Simulation summary

Crystal, Symmetry, System, Theory, Remark, Result, expt.
SiWN2, P3m1, -, PET-OMat-S (machine-learned potential), -, lowest ω_opt(Γ) (< 0 if imaginary) 176.8 cm-1, -
diamond-cubic germanium, Fd-3m, -, PBE, -, mean atomic volume 23.9 Å^3/atom, volume = 22.63 Å³/atom (diffraction)
GaInN2, R3m, -0.5% uniaxial strain along [0001], PBEsol, -, average strain perpendicular to the loading direction 0.122 %, -
HfZr3Se8, P-4m2, -, HSE06@PBE, "doubtful: the step to a band edge, which was taken from another method's bands, may not hold here", calculated lowest direct bandgap 1.225 eV, -
Sb2AsPO8, -, freestanding sheet, HSE06@PBE, -, calculated lowest direct bandgap 5.048 eV, -
GeSi3, P-6m2, +1.5% biaxial strain in the (11-20) plane, PBEsol, -, strain energy per atom 5.728 meV atom⁻¹; mean in-plane stress σ_∥ (positive = tensile) 2.915 GPa, -
Ge2InScTe5, P-3m1, -, LDA, -, mean density of states in a window of roughly ±0.4 eV centred on E_F 0.271 states/eV per atom, -
CsCl-type cesium iodide, -, -1.2% biaxial strain in the (110) plane, PBEsol, -, strain energy per atom 1.167 meV atom⁻¹; mean in-plane stress σ_∥ (positive = tensile) -0.342 GPa, -